Computed values

formula, symmetry, functional, volume [Å³/atom], measured
GeBrF, P2₁2₁2₁, r²SCAN+rVV10, 22.8, -
Sr₆Pb₂TeBr₁₄, Cm, HSE06+D3, 29.9, -
Zr₃TiO₈ (zirconium titanium oxide), Pc, r2SCAN, 11.2, -
La₂Ru₂I (lanthanum ruthenium iodide), P6₃/mmc, PBEsol, 27.8, -
SrThAs2, R-3m, HSE06, 29.4, -
Ca₂CoH₆ (calcium cobalt hydride), Fm3̄m, r2SCAN, 9.4, -
ThRhH6, R-3m, PBEsol, 8.2, -
intermetallic MgRh₄Al₃, P4/mmm, r2SCAN, 13.5, -
Sr₃Ag₂Te₂ (strontium silver telluride), R3̄m, PBE, 33.6, -
Zr3NbN4, R-3m, r2SCAN, 11.7, -
CaCdO₂ (calcium cadmium oxide), R3̄m, r2SCAN, 13.3, -
MgSeS, P2₁3, r²SCAN+rVV10, 20.5, -
K₃Cu₄S₄ (potassium copper sulfide), C2/m, r²SCAN+rVV10, 20.6, -
intermetallic SrTl₄, I4/m, r2SCAN, 30.5, -
CuInSiTe₄, I4̄, r²SCAN+rVV10, 30.0, -
BeB2C2, Pbcm, r2SCAN, 7.8, -
TlBaBiCl₆ (thallium barium bismuth chloride), P3, r²SCAN+rVV10, 28.1, -
Re₃B (rhenium boride), C2/m, r2SCAN, 12.3, Re3B (Cmcm): volume = 12.21 Å³/atom (diffraction)
Na₂BeTiS₄ (sodium beryllium titanium sulfide), I4̄, r2SCAN, 22.1, -
beta-USi₂, -, r2SCAN, 18.4, volume = 20.08 Å³/atom (diffraction)
intermetallic CsBaBi, P6₃/mmc, r²SCAN+rVV10, 43.1, -
TlNbWO₆ (thallium niobium tungsten oxide), Ima2, r2SCAN, 15.8, -
Zn₂SnS₃ (zinc tin sulfide), Pnma, r2SCAN, 21.8, -
Cs3MgI5, I4/mcm, r²SCAN+rVV10, 46.6, -